tetragonal perovskite BaTiO3, +2.4% uniaxial deformation along [110]; GGA-PBEsol (remark: without LO-TO splitting); highest zone-center phonon 507 cm-1 [expt.: unstrained BaTiO3 (P4mm): highest zone-centre phonon 519 cm⁻¹ (polycrystal, Raman)]